First-principles data

Task: estimate the DFT-PBEsol result for Ga₁₃O₂N₁₁ (No. 119).
Answer: volume 11.7 Å³/atom

Task: estimate the DFT-r2SCAN result for RhCoFe₂ (No. 51).
Answer: volume 12.5 Å³/atom

Q: What does DFT-r2SCAN give for RuW (No. 123)?
A: The volume is 14.7 Å³/atom.

Q: What does DFT-r2SCAN give for Ti₃PbO₇ (No. 15)?
A: The volume is 11.8 Å³/atom.

Q: What does DFT-r2SCAN give for TiInS₂ (No. 194)?
A: The volume is 21.4 Å³/atom.

Q: What does r2SCAN+rVV10 give for Bi₂InNaCs₂ (No. 72)?
A: The volume is 40.5 Å³/atom.

Q: What does DFT-r2SCAN give for SnZnAsP (No. 24)?
A: The volume is 23.9 Å³/atom.

Task: estimate the optB88-vdW result for AlSiS₃ (No. 36).
Answer: volume 19.6 Å³/atom

Task: estimate the DFT-r2SCAN result for Ba6SrYb2Al6O18 (R-3m).
Answer: volume 15.9 Å³/atom

Q: What does HSEsol give for galenobismutite (Bi₂PbS₄)?
A: The volume is 24.4 Å³/atom.
Experimentally, it has a volume of 25.19 Å³/atom (diffraction).

Task: estimate the HSEsol result for Ga2AlAs3 (Imm2).
Answer: volume 22.4 Å³/atom

Task: estimate the DFT-r2SCAN result for CdBiBa₂O₆ (No. 225).
Answer: volume 15.4 Å³/atom

Q: What does DFT-PBEsol give for ReTa₄Si₃ (No. 140)?
A: The volume is 15.1 Å³/atom.

Q: What does DFT-r2SCAN give for Y2NbRu2 (Fdd2)?
A: The volume is 21.4 Å³/atom.

Q: What does r2SCAN+rVV10 give for SnCs₄Te₄ (No. 218)?
A: The volume is 50.4 Å³/atom.

Q: What does r2SCAN+rVV10 give for Sc₂AsSe (No. 166)?
A: The volume is 20.3 Å³/atom.

Q: What does DFT-r2SCAN give for Al₅Cu₃Y₂ (No. 99)?
A: The volume is 17.6 Å³/atom.

Task: estimate the r2SCAN+U result for CuMg5O6 (C2/m).
Answer: volume 9.3 Å³/atom

Task: estimate the DFT-r2SCAN result for RhPtLiO₄ (No. 74).
Answer: volume 11.3 Å³/atom

Q: What does DFT-r2SCAN give for Mg₂B₂O (No. 166)?
A: The volume is 9.6 Å³/atom.

Q: What does DFT-r2SCAN give for TiPtPb (F-43m)?
A: The volume is 20.8 Å³/atom.

Q: What does r2SCAN+rVV10 give for Zn3GeP2Se2 (I-42d)?
A: The volume is 21.0 Å³/atom.

Q: What does r2SCAN+rVV10 give for Ge₃Te₂Se (No. 164)?
A: The volume is 24.6 Å³/atom.

Q: What does DFT-r2SCAN give for NbTi₆CN₆ (No. 160)?
A: The volume is 9.8 Å³/atom.